Simulation summary

Task: estimate the DFT-PBEsol result for GeMgO4Zn (space group Imma).
Answer: volume 10.6 Å³/atom

Task: estimate the vdW-DF-cx result for Li4N3PSi2 (space group Amm2).
Answer: volume 17.2 Å³/atom

Q: What does DFT-PBEsol give for ordered Cd0.2Zn0.8S (space group R3m)?
A: The volume is 20.3 Å³/atom.

Q: What does DFT (LDA) give for Ga3P3H2 (space group R3m)?
A: The volume is 16.6 Å³/atom.

Q: What does DFT-PBE give for F4InTi (space group P-43m)?
A: The volume is 23.6 Å³/atom.

Q: What does DFT-PBEsol give for white tin (Sn)?
A: The volume is 26.7 Å³/atom.
In experiments on it, the volume is 27.06 Å³/atom (298 K, diffraction).

Q: What does DFT-PBEsol give for Sc2GaN3 (space group Cmc21)?
A: The volume is 12.4 Å³/atom.

Q: What does PET-MAD-S 1.6 (machine-learned potential) give for ordered Hf0.5Zr0.5B2 (space group Immm)?
A: The volume is 10.0 Å³/atom.